{"formula": "AsOF", "sg": "P21", "case": "-1% biaxial strain in the (010) plane", "xc": "rev-vdW-DF2", "electron effective mass m* [m_e]": 1.19}
{"formula": "GaAlPAs", "sg": "P3m1", "xc": "PBEsol", "remark": "doubtful", "static dielectric constant ε0": 12.5}
{"formula": "Ca6SO2Cl6", "sg": "P-31m", "xc": "rVV10", "bulk modulus B0 [GPa]": 31}
{"formula": "Na2TeCl4Br2", "sg": "I4/mmm", "xc": "PET-OMAD-S (machine-learned potential)", "remark": "without LO-TO splitting", "highest Γ-point phonon frequency [1/cm]": 289}
{"formula": "ordered CrS1.5Se0.5", "sg": "P3m1", "xc": "PBEsol+DMFT", "largest persistent d-electron local moment in the paramagnet [μ_B]": 0.132, "maximum instantaneous local moment of a d shell [μ_B]": 1.952}
{"formula": "C18H16N2O4", "sg": "P-1", "case": "-3% biaxial strain in (100), no Poisson relaxation", "xc": "r²SCAN+D3(BJ)", "remark": "doubtful", "mh* (harmonic average over directions) [m_e]": 4.848}
{"formula": "C26H8F4N4S2", "sg": "P2_1/c", "case": "under an applied pressure of 1.5 GPa", "xc": "r²SCAN+D3(BJ)", "average volume per atom [Å³/atom]": 10.5, "expt.": "C26H8F4N4S2 (P21/c) at ambient pressure: volume = 12.05 Å³/atom (298 K, diffraction)"}
{"formula": "Zn2MnWO6", "sg": "P2_1/c", "xc": "AK13", "largest single-site spin moment (m_max) [μ_B]": 4.519}
{"formula": "AgSb", "sg": "Cmcm", "xc": "PBEsol", "density of states N(E) averaged over approximately EF ± 0.2 eV [states/eV per atom]": 0.451, "⟨vF⟩ [10⁵ m/s]": 9.517}
{"formula": "RuAu7", "sg": "Fm-3m", "xc": "PET-OMat-S (machine-learned potential)", "formation enthalpy [eV per atom]": 0.20}
{"formula": "Os2B3", "sg": "P6_3/mmc", "xc": "r2SCAN", "single-crystal elastic constant C44 [GPa]": 226.9, "ν (Hill average)": 0.248, "vL (polycrystal) [km/s]": 6.678, "transverse elastic wave velocity in the polycrystal [km/s]": 3.864, "Debye temperature from elastic constants [K]": 601.7}
{"formula": "D022 NbAl3", "sg": "I4/mmm", "xc": "HSEsol", "density of states N(E) averaged over approximately EF ± 0.2 eV [states/eV per atom]": 0.073}
{"formula": "Cr8Ir", "sg": "I4/mmm", "case": "+3% uniaxial strain along [001]", "xc": "vdW-DF-cx", "density of states N(E) averaged over approximately EF ± 0.2 eV [states/eV per atom]": 1.056}
{"formula": "SrCuSeF", "sg": "P4/nmm", "case": "+1.5% biaxial strain in (001), no Poisson relaxation", "xc": "MS2", "median of the energy distribution of optical transitions [eV]": 5.613}
{"formula": "BaAgAlF6", "sg": "P312", "case": "under an applied pressure of 3 GPa", "xc": "LDA", "electron effective mass m* [m_e]": 0.59}
{"formula": "Ba2BiTaO6", "sg": "R-3", "case": "-1.6% uniaxial strain along [11-20]", "xc": "r2SCAN", "remark": "doubtful: the cells may differ in a second way, such as a distortion that only some of them made, so their differences needn't come from the stated change", "calculated E_gap [eV]": 2.74, "expt.": "Ba2BiTaO6 (R-3): band gap = 3.2 eV (film, 40 nm, optical absorption)"}